Formula, Space group, System, Functional, Remark, Result, measured
Sc3GaAl4N8, #8, -, MS-B86bl, doubtful, hole mass (harmonic mean over directions) 3.648 m_e, -
AlAsSSe3, #1, -, MACE-MPA-0+D3(BJ) (machine-learned potential), -, lowest optical phonon at the zone centre (negative if imaginary) 53.74 cm⁻¹, -
Fe5Si7, I4mm, -3% biaxial strain in the (001) plane, DFT-PBEsol, doubtful, energy relative to the unstrained cell 21.82 meV/atom, -
Ti3VO8, Immm, +0.75% biaxial strain in the (100) plane, SevenNet-0 (machine-learned potential), -, "energy relative to the unstrained cell 0.561 meV/atom; mean in-plane stress, positive in tension 1.279 GPa", -
W2NiPt, #139, -, DFT-HSE06, doubtful: it includes the strain energy of another functional's geometry, formation energy 0.04 eV per atom, -
AgNiF4, #14, magnetic moments in a 90° spiral, DFT-PBEsol, -, density of states within about 0.4 eV of the Fermi level 0.585 states/eV per atom; largest spin moment on one atom 1.167 μB; energy relative to the parallel start 30.20 meV per Ni atom, -
CoNi5, P4/mmm, -, DFT-PBEsol, -, formation energy 0.00 eV per atom, -
MgPb4Se5, R-3m, -, DFT-r2SCAN, -, volume 27.7 Å³ per atom, -
CsHSb2MoO9, P21/c, -, mBEEF, -, mean electron effective mass 3.54 electron masses, -
Sc2TaCo, Imm2, +2% biaxial strain in the (010) plane, DFT-HSE06, -, volume 18.7 Å³ per atom, -
Cu10AlPt, P-62m, -, vdW-DF-cx, -, formation energy -0.10 eV per atom, -
Mn2CuGa, #123, -, DFT-PBEsol, -, density of states within about 0.2 eV of the Fermi level 0.846 states/eV per atom; mean Fermi velocity 2.873 10⁵ m/s; spin polarisation near the Fermi level -36.30 %; largest spin moment on one atom 2.720 μB; magnetocrystalline anisotropy (positive for an easy axis) 0.146 meV/atom; magnetocrystalline anisotropy per volume (positive for an easy axis) 1.891 MJ/m³, -
Ti2FeIr2PdZnGa, #24, uniaxial strain ∥ [100]: -2.4%, DFT-PBEsol, -, lattice constant a 5.808 Å; lattice constant b 5.680 Å; lattice constant c 13.10 Å; density 11.95 g/cm³; mean distance to the nearest neighbour 2.575 Å; shortest distance from Zn to its first shell of neighbours 2.584 Å, -
NaCl-type mercury(II) selenide, -, -, r²SCAN+D3(BJ)-ATM, -, volume 23.3 Å³ per atom, HgSe (F-43m): volume = 28.15 Å³/atom (diffraction)
WMo3VC5, #38, uniaxial strain ∥ [001]: +2%, DFT-r2SCAN, -, lattice constant a 2.795 Å; lattice constant b 2.884 Å; lattice constant c 25.54 Å; density 9.397 g/cm³; mean distance to the nearest neighbour 2.181 Å; shortest distance from W to its first shell of neighbours 2.186 Å, -
Ga2NP, #8, -, DFT-PBEsol, -, density of states within about 0.4 eV of the Fermi level 0.031 states/eV per atom, -
Cs2Rb2HgSb2, #166, (0001)-plane biaxial strain: -2%, DFT-HSE06, -, calculated band gap 1.29 eV, -
La2Si2O7, Fd-3m, -, DFT-r2SCAN, -, volume 11.3 Å³ per atom, La2Si2O7 (P-1): volume = 13.17 Å³/atom (diffraction)
La2CrRu3P4, #115, -, rMGGAC, -, spin polarisation near the Fermi level 1.39 %; largest spin moment on one atom 3.393 μB, -
K2PdHg2Cl8, C2/m, -, rVV10, -, calculated band gap 1.44 eV, -
TiTaCo5Pt, Pmm2, -, DFT-HSE06, -, density of states within about 0.2 eV of the Fermi level 0.336 states/eV per atom; shear modulus (Hill average) 161.5 GPa; Young's modulus (Hill average) 402.3 GPa; Poisson's ratio (Hill average) 0.246; longitudinal speed of sound in a polycrystal 6.193 km/s; transverse speed of sound in a polycrystal 3.596 km/s, -
Fe2Al3Ga, Fd-3m, -, DFT-r2SCAN, -, density of states within about 0.4 eV of the Fermi level 0.623 states/eV per atom, -
C2HgN2Se2, #12, -, rev-vdW-DF2, -, mean electron effective mass 0.67 electron masses, -
CuBiSb, #107, lattice parameters set to CuInSb values, HSE06+D3(BJ), -, calculated band gap 0.00 eV, -
C12H10N2Te2, #1, under 4.5 GPa, r²SCAN+D3(BJ), -, longest distance from C to its first shell of neighbours 1.490 Å; change in volume -16.84 %, -
TiCoPtAl, #216, uniaxial strain ∥ [001]: -2.4%, EAM (force field), -, "energy relative to the unstrained cell -1.914 meV/atom; uniaxial stress, positive in tension 1.597 GPa", -
auric chloride, #14, (001)-plane biaxial strain: -0.5%, rev-vdW-DF2, -, "hole mass (harmonic mean over directions) 1.774 m_e; energy relative to the unstrained cell 0.155 meV/atom; mean in-plane stress, positive in tension -0.075 GPa", -
CoPt3Ni3, #44, -, HISS, -, calculated band gap 0.00 eV, -
BaCa3Ge4O12, #6, "(100) plane strained biaxially by -3.6%, remaining dimensions unchanged", PET-OMat-S (machine-learned potential), doubtful, "energy relative to the unstrained cell 38.81 meV/atom; mean in-plane stress, positive in tension -16.68 GPa", -
V2Au3, #139, -, DFT-PBEsol, -, density of states within about 0.2 eV of the Fermi level 1.013 states/eV per atom, -
CsSnTe2, #140, -, DFT-HSE06, -, density of states within about 0.2 eV of the Fermi level 0.306 states/eV per atom, -
Rb4MoS4, #215, shear strain of +3.6% between the [110] and [001] directions, HSE06@PBE, -, calculated band gap 1.43 eV, -